DFT results

We ran MGGAC on L12 VIr3 (+1.5% uniaxial strain along [001]) and found that its electronic DOS in a window of about ±0.2 eV centered on the Fermi energy is 0.454 states/eV per atom and its mean Fermi velocity ⟨v_F⟩ is 5.341 10⁵ m/s.

We ran DFT-r2SCAN on BeZnSeTe [R3m] and found that its V/N is 22.7 A^3/atom.

We ran DFT-r2SCAN on Ga2AlN2P [Imm2] (+2.4% biaxial strain in the (001) plane, other dimensions held) and found that its calculated E_g (direct) is 0.632 eV.

We ran DFT-r2SCAN on TaNiSi [F-43m] (+2% biaxial strain in the (001) plane, other dimensions held) and found that its resistivity–mean free path product in the basal plane is 9.754 10⁻¹⁶ Ω m², its out-of-plane (c-axis) ρλ product is 9.924 10⁻¹⁶ Ω m², its energy difference ΔE with respect to the unstrained lattice is 15.88 meV per atom and its average in-plane stress (tensile positive) is 8.148 GPa.

We ran DFT-PBEsol on Ga2AlAsP4 [Amm2] and found that its elastic-constant Debye temperature T_D is 246.8 K.

We ran DFT-PBEsol on zinc blende mercuric telluride (at 4 GPa) and found that its V/N is 32.0 A^3/atom. In experiments on HgTe (F-43m) at ambient pressure, the volume is 33.50 Å³/atom (diffraction).

When ZnInGaSnN4 [Pm] is calculated with mBJ (remark: doubtful), the harmonic mean of the directional hole effective masses is 0.936 mₑ.

When Zr2TaNbO8F2 [P2] (+2.25% biaxial strain in the (001) plane) is calculated with DFT-r2SCAN, the energy difference ΔE with respect to the unstrained lattice is 12.74 meV per atom and the average in-plane stress (tensile positive) is 6.550 GPa.

When V3GaO8 [Cm] (-3.6% uniaxial strain along [010]) is calculated with DFT-PBEsol, the largest local spin magnetic moment μ_spin is 0.854 Bohr magnetons, the energy difference ΔE with respect to the unstrained lattice is 9.988 meV per atom and the longitudinal stress in uniaxial tension (+) or compression (−) is -6.363 GPa.

We ran N12 on RbAu3Si [R3m] (+1.5% biaxial strain in the (11-20) plane, other dimensions held) and found that its energy difference ΔE with respect to the unstrained lattice is 4.084 meV per atom and its average in-plane stress (tensile positive) is 1.911 GPa.

We ran vdW-DF-C09 on Y2CuAu [Fm-3m] and found that its lowest zone-center optical phonon frequency (negative if imaginary) is 75.10 cm⁻¹.

When KRb3Br3ClF4 [Amm2] is calculated with SevenNet-l3i5 (machine-learned potential), the V/N is 27.7 A^3/atom.